DFT results

With PET-OMAD-S (machine-learned potential), we obtain for Ca₂Pd₂In in Immm a Debye temperature from elastic wave velocities of 250.8 K. With r2SCAN, we obtain for BaAgS₂ in Cmcm a theoretical bandgap of 0.00 eV. Calculations on rutile-type ruthenium dioxide with PBEsol yield an E_f of -1.16 eV/atom. In the lab, RuO2 (P42/mnm) shows a formation enthalpy of -72.8 kcal/mol (298 K). Calculations on Cr₂As in Fm3̄m with LDA (remark: not the ground state) yield a volume per atom of 14.2 A^3/atom. When Cr2As (P4/nmm) is measured, the volume is 13.64 Å³/atom (diffraction). With HSE06, we obtain for LaBrClI in Pm ((3,3) superlattice) a mean separation ⟨d⟩ between bromine and its 3 closest neighbors of 3.113 Å and a mean separation ⟨d⟩ between chlorine and its 3 closest neighbors of 2.983 Å. With HSE06, we obtain for Ti2Ta2GeSi in P4mm a theoretical bandgap of 0.00 eV. Calculations on a 2D slab of BSe (boron monoselenide) (180°-twisted bilayer with Se in the hollow position) with r²SCAN+D3(BJ) yield an EA of 2.98 eV. Calculations on antiperovskite Ba₃SnO with PBEsol+D3 yield a volume per atom of 31.2 A^3/atom. In the lab, it shows a volume of 32.34 Å³/atom (diffraction).